Calculated properties

formula & space group & system & theory & remark & cell volume per atom [Å3/atom] & observed \\
\hline
orthorhombic Ga$_{3}$PtY$_{4}$ & Imm2, orthorhombic & at 0.5 GPa & DFT-r2SCAN & - & 23.3 & - \\
orthorhombic HfNV$_{2}$ & Cmc2$_{1}$, orthorhombic & - & DFT-r2SCAN & - & 13.3 & - \\
orthorhombic In$_{4}$NSb$_{3}$ & I222, orthorhombic & at 8 GPa & DFT-r2SCAN & - & 21.7 & - \\
AlCV$_{2}$ MAX phase & - & - & MACE-MPA-0 (machine-learned potential) & - & 12.1 & - \\
orthorhombic Al$_{2}$As$_{2}$GaP & Imm2, orthorhombic & -1% biaxial strain in the (100) plane & PET-OMat-S+D3(BJ) (machine-learned potential) & - & 21.6 & - \\
tetragonal Co$_{8}$Nb & I4/mmm, tetragonal & - & SevenNet-l3i5 (machine-learned potential) & - & 11.5 & - \\
rhombohedral Pb$_{6}$SSnTe$_{6}$ & R3m, rhombohedral & - & DFT-PBEsol & - & 31.9 & - \\
triclinic Cu$_{4}$GeHg$_{2}$S$_{4}$Se$_{4}$Si & P1, triclinic & -1.6% biaxial strain in the (010) plane & DFT-r2SCAN & - & 20.8 & - \\
TaVSi3C5 & P3m1 & - & PET-OMat-S (machine-learned potential) & - & 11.5 & - \\
monoclinic BiHf$_{2}$NaO$_{6}$ & C2/m, monoclinic & - & DFT-HSE06 & - & 16.7 & - \\
pyrite-type N$_{2}$Si & - & -1.2% uniaxial strain along [001] & DFT-r2SCAN & - & 7.2 & - \\
triclinic C$_{10}$H$_{12}$O$_{8}$ & P$\bar{1}$, triclinic & at 6 GPa & HSE06+D3(BJ) & - & 7.7 & C10H12O8 (P-1) at ambient pressure: volume = 9.93 Å³/atom (295 K, diffraction) \\
orthorhombic GeO$_{4}$Sr$_{2}$ & Fddd, orthorhombic & +1.6% uniaxial strain along [100] & PET-OMAD-S+D3(BJ) (machine-learned potential) & - & 15.6 & - \\
trigonal AuPdSb$_{2}$ & P$\bar{3}$m1, trigonal & - & mBEEF & - & 21.5 & - \\
rhombohedral GaN$_{2}$Y & R$\bar{3}$m, rhombohedral & - & LAK & - & 12.3 & - \\
orthorhombic SbSc$_{2}$Te & Pmmn, orthorhombic & - & r2SCAN+D3(BJ)-ATM & - & 25.6 & - \\
MoReSe4 & P21/m & - & rev-vdW-DF2 & - & 20.8 & - \\
2H-Te$_{2}$W & P6$_{3}$/mmc, hexagonal & -1.5% uniaxial strain along [11-20] & r2SCAN+rVV10 & - & 25.6 & - \\
rhombohedral LaLiO$_{2}$ & R$\bar{3}$m, rhombohedral & - & WC & - & 14.2 & - \\
Cr2CdC & Cm & spins up-up-down & DFT (LDA) & doubtful & 11.7 & - \\
triclinic C$_{12}$H$_{4}$I$_{4}$O$_{2}$S$_{4}$ & P$\bar{1}$, triclinic & - & r2SCAN+D4 & - & 17.0 & volume = 17.76 Å³/atom (300 K, diffraction) \\
rhombohedral F$_{6}$RaTi & R$\bar{3}$m, rhombohedral & - & DFT-PBEsol & - & 14.9 & - \\
orthorhombic CoIn$_{2}$ & Fddd, orthorhombic & at 5 GPa & DFT-r2SCAN & - & 17.2 & CoIn2 (Fddd) at ambient pressure: volume = 18.46 Å³/atom (diffraction) \\
rhombohedral InKO$_{2}$ & R$\bar{3}$m, rhombohedral & - & MACE-MPA-0 (machine-learned potential) & - & 17.5 & - \\